Simulation summary

[PET-OMAD-S (machine-learned potential)] Si₃GeSn₂ in Imm2, ε_[001] = +1.6%, uniaxial: atomic volume = 24.8 A^3/atom
[DFT (PBEsol)] ScAlZrO₅ in Amm2, at a pressure of 6 GPa: atomic volume = 11.8 A^3/atom
[PBE+D3(BJ)] NaCl-type sodium bromide: atomic volume = 25.7 A^3/atom; vs observed: volume = 26.65 Å³/atom (305 K, diffraction)
[DFT (r2SCAN)] Ta₃W in Cmmm: atomic volume = 17.5 A^3/atom
[MACE-MPA-0 (machine-learned potential)] CsCl-type silver fluoride: atomic volume = 14.1 A^3/atom; vs observed: AgF (Fm-3m): volume = 14.89 Å³/atom (diffraction)
[DFT (PBEsol)] ScNbO4 in P-4m2: atomic volume = 10.4 A^3/atom
[SCAN] α-molybdenum disilicide in I4/mmm: atomic volume = 13.3 A^3/atom; vs observed: volume = 13.42 Å³/atom (diffraction)
[rigid-ion Morse (force field)] BST50 in P4mm, -1.5% (001) biaxial strain (remark: doubtful): atomic volume = 12.3 A^3/atom